Within PBEsol, tetragonal PbTiO3 in P4mm (remark: without LO-TO splitting) is found to have a highest zone-center phonon frequency of 652 cm-1. As measured, it has a highest zone-centre phonon of 794 cm⁻¹ (tetragonal, single crystal, A1(LO3) mode, Raman).

LiC in Immm, #71 (under biaxial strain of +2.4% in the (001) plane) was studied in PBEsol (remark: without LO-TO splitting), where its highest zone-center phonon frequency equals 1869 cm-1. Experiment gives unstrained LiC (Immm) a highest zone-centre phonon of 1872 cm⁻¹ (powder, Raman at room temperature).

Within PBEsol, ordered In0.25Al0.75P0.5As0.5 in Pmm2, #25 (ε_biax = +3% in the (010) plane, all other strains zero) (remark: without LO-TO splitting) is found to have a highest zone-center phonon frequency of 403 cm-1.

Within MACE-MPA-0+D3(BJ) (machine-learned potential), WMo3S8 in Imm2 (remark: without LO-TO splitting) is found to have a highest zone-center phonon frequency of 485 cm-1.

Within PBE, a 2D form of dibismuth tritelluride (remark: without LO-TO splitting) is found to have a highest zone-center phonon frequency of 141 cm-1.

wurtzite InN in P63mc (+1.5% biaxial strain in the (10-10) plane) was studied in PBEsol (remark: without LO-TO splitting), where its highest zone-center phonon frequency equals 547 cm-1. Measurements on InN (F-43m) find a highest zone-centre phonon of 457 cm⁻¹ (film, Raman scattering).

ordered In0.5Ga0.5S in R3m, #160 was studied in PBE+D3(BJ) (remark: without LO-TO splitting), where its highest zone-center phonon frequency equals 323 cm-1.

Within rev-vdW-DF2, ordered Sn0.5Ge0.5O in P4/nmm, #129 (under biaxial strain of -1.5% in the (001) plane) (remark: without LO-TO splitting) is found to have a highest zone-center phonon frequency of 538 cm-1.

rock-salt CdS in Fm-3m (+4.5% biaxial strain in the (001) plane) was studied in PBEsol (remark: without LO-TO splitting), where its highest zone-center phonon frequency equals 213 cm-1. As measured, CdS (F-43m) has a highest zone-centre phonon of 246 cm⁻¹ (film, 4.1 nm, 100 K, in situ resonant Raman).

titanium(III) nitride (at 12 gigapascals) was studied in GFN1-xTB (tight binding) (remark: without LO-TO splitting), where its highest zone-center phonon frequency equals 327 cm-1.

Ca2HfZrO6 in P4/mmm was studied in SevenNet-l3i5+D3(BJ) (machine-learned potential) (remark: without LO-TO splitting), where its highest zone-center phonon frequency equals 812 cm-1.

Cs2AgBiSb2 in P-4m2 was studied in RPBE (remark: without LO-TO splitting), where its highest zone-center phonon frequency equals 112 cm-1.

Within PET-OMat-S+D3(BJ) (machine-learned potential), ordered AlAs0.5Sb0.5 in R3m, #160 (under biaxial strain of +1.6% in the (0001) plane) (remark: without LO-TO splitting) is found to have a highest zone-center phonon frequency of 358 cm-1.

Sc2GaAl3N6 in Cm was studied in PET-OMAD-S+D3(BJ) (machine-learned potential) (remark: without LO-TO splitting), where its highest zone-center phonon frequency equals 756 cm-1.

Within PBE+D3, trigonal tellurium in P3121, #152 (-1% [11-20] uniaxial strain) (remark: without LO-TO splitting) is found to have a highest zone-center phonon frequency of 126 cm-1. Experimentally, unstrained Te (crystalline tellurium, P3121) has a highest zone-centre phonon of 142 cm⁻¹ (Raman scattering).

alpha-PbO2-type tin(IV) oxide in Pbcn, #60 was studied in r2SCAN+D3(BJ) (remark: without LO-TO splitting), where its highest zone-center phonon frequency equals 752 cm-1. Experimentally, SnO2 (rutile, P42/mnm) has a highest zone-centre phonon of 779.5 cm⁻¹ (powder, 80 K, Raman spectroscopy).

WZ indium monophosphide was studied in r2SCAN+D3(BJ) (remark: without LO-TO splitting), where its highest zone-center phonon frequency equals 340 cm-1. Experimentally, InP (zinc blende, F-43m) has a highest zone-centre phonon of 302 cm⁻¹ (confocal micro-Raman).

Within MACE-MPA-0 (machine-learned potential), CrWO6 in P4/mmm, #123 (remark: without LO-TO splitting) is found to have a highest zone-center phonon frequency of 719 cm-1.

Within MACE-MPA-0 (machine-learned potential), La4O3Se3 in P2/m (remark: without LO-TO splitting) is found to have a highest zone-center phonon frequency of 352 cm-1.

ordered In0.75Ga0.25P0.25Sb0.75 in Pmm2, #25 (under biaxial strain of +2.25% in the (001) plane) was studied in MACE-MPA-0 (machine-learned potential) (remark: without LO-TO splitting), where its highest zone-center phonon frequency equals 271 cm-1.

ordered Ni2In1.5Al1.5 in P2/m, #10 was studied in MACE-MPA-0 (machine-learned potential) (remark: without LO-TO splitting), where its highest zone-center phonon frequency equals 338 cm-1.

Within SevenNet-l3i5+D3(BJ) (machine-learned potential), CuAu-ordered InGaSb2 in P-4m2 (remark: without LO-TO splitting) is found to have a highest zone-center phonon frequency of 192 cm-1.

CrWS2Se2 in P3m1, #156 (under biaxial strain of -1% in the (0001) plane) was studied in PET-MAD-S 1.6+D3(BJ) (machine-learned potential) (remark: without LO-TO splitting), where its highest zone-center phonon frequency equals 457 cm-1.

CsCl-type MoTa (under biaxial strain of +0.5% in the (111) plane) was studied in PBE (remark: without LO-TO splitting), where its highest zone-center phonon frequency equals 221 cm-1.